We ran r2SCAN meta-GGA on a (110)-oriented surface of fluorite-type CoSi$_{2}$ in Fm-3m, no. 225 (9.4 Å film) and found that its WF is 4.97 eV. In experiments on CoSi2 (Fm-3m), the work function is 4.77 eV (photoemission in ultrahigh vacuum).

When BaSi in Cmcm, no. 63 is calculated with r2SCAN+D3(BJ) (remark: doubtful), the ⟨v$_{F}$⟩ is 2.762 10⁵ m/s.

We ran DFT (PBE) on a (101)-oriented surface of HfWO$_{4}$ in P4/mmm, no. 123 (5.7 Å film) and found that its density of states N(E) averaged over approximately E$_{F}$ ± 0.2 eV is 0.638 states/eV per atom.

When spinel CoRh$_{2}$O$_{4}$ is calculated with DFT (PBEsol), the density ρ is 7.268 g/cm³, the avg. NN distance r$_{NN}$ is 1.971 Å, the unit cell dimension a is 8.438 Å and the average distance between Co and its 4 nearest neighbours is 1.941 Å. In the lab, it shows a = 8.495 Å (powder, diffraction).

When the (110) surface of SrCaPBr in P4/mmm (12.3 Å film) is calculated with HSE06 hybrid DFT, the IP is 3.66 eV.

When a $\mathrm{Ir_{Ta}}$ center (site 1 of 2) in LuScTa$_{2}$O$_{8}$ in P2, no. 3 (1 in 4) is calculated with HSE06 hybrid DFT, the calculated largest E$_{g}$ near the Fermi energy is 2.201 eV, the calculated energy of the lowest unoccupied state relative to the highest occupied state is 1.429 eV, the total magnetic moment per cell is 2 Bohr magnetons and the largest single-site spin moment (m$_{max}$) is 1.192 Bohr magnetons.

We ran DFT (PBE) on GaAl$_{3}$B$_{2}$As$_{6}$ in Cm, no. 8 and found that its unit cell dimension a is 12.80 Å, its cell length b is 3.821 Å and its c-axis length is 10.97 Å.

We ran DFT (PBEsol) on a (11-20)-oriented surface of Li$_{5}$Mg in P-6m2, no. 187 (4.6 Å film) and found that its WF is 2.99 eV.

We ran DFT (PBEsol) on a neutral Mo vacancy (site 2 of 2) in δ-MoN in P63mc (32-atom cell) and found that its density of states N(E) averaged over approximately E$_{F}$ ± 0.4 eV is 0.446 states/eV per atom.

We ran WC on a neutral Cu interstitial in Si2GeO6 in C2 (54-atom cell, from the pure elements) (remark: doubtful: it includes the strain energy of another functional's geometry) and found that its energy of formation is 3.51 eV.

We ran revPBE on a (110)-oriented film of AlN (about 11 Å thick, with In for the outermost Al) and found that its calculated bandgap is 0.48 eV.

We ran PBE+D4 on a (001)-oriented surface of carobbiite (KF) (16.3 Å film) and found that its IP is 5.91 eV. In experiments on KF (Fm-3m), the ionisation energy is 10.44 eV (photoelectric threshold).

We ran DFT (PBEsol) on the (11-20) surface of NbVN2 in P3m1 (4.6 Å film) and found that its avg. NN distance r$_{NN}$ is 1.883 Å, its geometric slab thickness excluding atomic radii is 3.292 Å and its shortest interatomic distance is 1.834 Å.

When In$_{4}$As$_{3}$Sb in P-43m, no. 215 is calculated with DFT-LDA, the E$_{form}$ is -0.17 eV per atom.

When InGa$_{3}$N$_{4}$ in Pm, no. 6 is calculated with DFT (PBE), the mean atomic volume is 12.8 Å3/atom.

When a $\mathrm{P_{S}}$ center (next to 3 Nb) in NbWS$_{2}$Se$_{2}$ in P3m1, no. 156 (1 in 8) is calculated with r2SCAN+rVV10 (remark: doubtful: it includes the strain energy of another functional's geometry), the ΔE$_{sub}$ is 2.04 eV.

When the (11-20) surface of ScGaAlN3 in P3m1 (6.1 Å film) is calculated with PET-OMat-S (machine-learned potential), the specific surface energy is 1.96 J m⁻².

When a neutral Se vacancy in PtSeTe in P3m1 (27-atom cell) is calculated with r2SCAN meta-GGA, the density of states N(E) averaged over approximately E$_{F}$ ± 0.4 eV is 0.283 states/eV per atom.

When a neutral Te-on-Se antisite (site 3 of 3) in In2Ga2Se3Te in R3m (32-atom cell, from the pure elements) is calculated with PBE+D3 (remark: doubtful: it includes the strain energy of another functional's geometry), the energy of formation is 0.51 eV.

We ran DFT (PBEsol) on a (110)-oriented surface of fluorite-type SrCl$_{2}$ (7.3 Å film) and found that its specific surface energy is 0.33 J m⁻².

We ran DFT-LDA on the (10-10) surface of TiVC2 in R-3m (5.2 Å film) (remark: doubtful: it includes the strain energy of another functional's geometry) and found that its specific surface energy is 4.33 J m⁻².

We ran PET-OMat-S (machine-learned potential) on Y$_{3}$C$_{2}$Br in P-3m1, no. 164 and found that its lowest zone-centre optic mode frequency (negative when imaginary) is 58.43 cm^-1.

We ran HSE06 hybrid DFT on chalcostibite CuSbS$_{2}$ in Pnma, no. 62 and found that its calculated bandgap is 1.66 eV. In the lab, it shows a band gap of 1.5 eV.

We ran r2SCAN meta-GGA on the (001) surface of Ni2Cu3 in C2/m (12.1 Å film) (remark: doubtful) and found that its density of states N(E) averaged over approximately E$_{F}$ ± 0.2 eV is 0.847 states/eV per atom.

When Be4SiGe3As4P4 in Cm is calculated with DFT (PBE), the calculated bandgap is 0.00 eV.

When C(N) (next to 3 Al and 1 Ga) in ordered In0.25Ga0.25Al0.5N in Pm, No. 6 (12.5% C doping) is calculated with HSEsol, the calculated energy of the lowest unoccupied state relative to the highest occupied state is 0.000 eV, the total magnetic moment per cell is 1 Bohr magnetons and the largest single-site spin moment (m$_{max}$) is 0.327 Bohr magnetons.

When tau-Co$_{23}$B$_{6}$ is calculated with DFT (PBEsol), the unit cell dimension a is 10.27 Å. In the lab, it shows a = 10.462 Å (diffraction).

When a (11-20)-oriented surface of Mg$_{3}$P$_{2}$ in P-3m1, no. 164 (12.4 Å film) is calculated with DFT (PBEsol), the calculated bandgap is 0.92 eV. Experiment gives bulk Mg3P2 (Ia-3) a band gap of 1.6 eV (approximate value).

We ran PET-OMat-S (machine-learned potential) on the (11-20) surface of SnCdTe2 in R-3m (4.4 Å film) and found that its specific surface energy is 0.08 J m⁻².

We ran r2SCAN meta-GGA on a (001)-oriented surface of osbornite (TiN) (16.8 Å film) and found that its density of states N(E) averaged over approximately E$_{F}$ ± 0.2 eV is 0.401 states/eV per atom.

We ran DFT (PBE) on a (110)-oriented surface of MnZn in Pm-3m, no. 221 (4.2 Å film) (remark: not the ground state) and found that its net magnetization is 1.75 μ_B/atom.

We ran r2SCAN meta-GGA on a (110)-oriented surface of VGeSi in F222, no. 22 (6.1 Å film) and found that its density of states N(E) averaged over approximately E$_{F}$ ± 0.2 eV is 0.522 states/eV per atom.